{"compound": "CsBa2SnS4Cl", "space_group": "P21/c, No. 14", "method": "r2SCAN0", "formation energy [eV/atom]": -1.90}
{"compound": "defect chalcopyrite HgGa2Se4", "system": "at the r2SCAN+rVV10 geometry", "method": "B3LYP", "calculated E_g (direct) [eV]": 2.14, "experiment": "smallest direct gap 1.95 eV (thiogallate, 300 K, optical)"}
{"compound": "312 MAX phase Ti3GeC2", "method": "optB86b-vdW", "remark": "the same as without the splitting, since it is a metal in optB86b-vdW", "frequency of the highest optical mode at Γ with LO–TO splitting [cm^-1]": 669}
{"compound": "tetragonal PtS", "method": "optB88-vdW", "calculated band gap [eV]": 0.34, "experiment": "optical gap 1.4 eV (at an unstated temperature, by diffuse reflectance)"}
{"compound": "rock-salt CoO", "space_group": "Fm-3m, No. 225", "method": "B3LYP", "ion-clamped dielectric constant": 5.22, "experiment": "electronic permittivity 5.3 (experimental column of Table I)"}
{"compound": "CaI2", "space_group": "P-3m1, No. 164", "method": "optB86b-vdW", "atomic volume [A^3/atom]": 39.7}
{"compound": "NbF5", "space_group": "C2/m, No. 12", "method": "r2SCAN-L", "formation energy [eV/atom]": -3.20, "experiment": "formation enthalpy -1813.8 kJ/mol (298 K)"}
{"compound": "eitelite Na2Mg(CO3)2", "method": "DFT (r2SCAN)", "formation energy [eV/atom]": -2.04}
{"compound": "CsTa3O6(SeO3)2", "space_group": "P-3m1, No. 164", "method": "r2SCANh", "atomic volume [A^3/atom]": 15.7, "experiment": "volume 15.47 Å³/atom (293 K, diffraction)"}
{"compound": "La2S3", "space_group": "Pnma", "method": "r2SCANh", "formation energy [eV/atom]": -2.58, "experiment": "formation enthalpy -1184 kJ/mol"}
{"compound": "α-Rh2O3", "method": "optB86b-vdW", "a-axis lattice constant [Å]": 5.155, "cell length c [Å]": 13.872, "experiment": "a = 5.11, c = 13.83 Å (D5_1 type (corundum))"}
{"compound": "Pb5S2I6", "space_group": "C2/m, No. 12", "method": "revTPSS", "a-axis lattice constant [Å]": 14.573, "b [Å]": 4.469, "cell length c [Å]": 14.764, "unit cell parameter beta [°]": 98.33, "experiment": "a = 14.338, b = 4.437, c = 14.552 Å (single crystal, single-crystal X-ray diffraction, on the paper's own axes)"}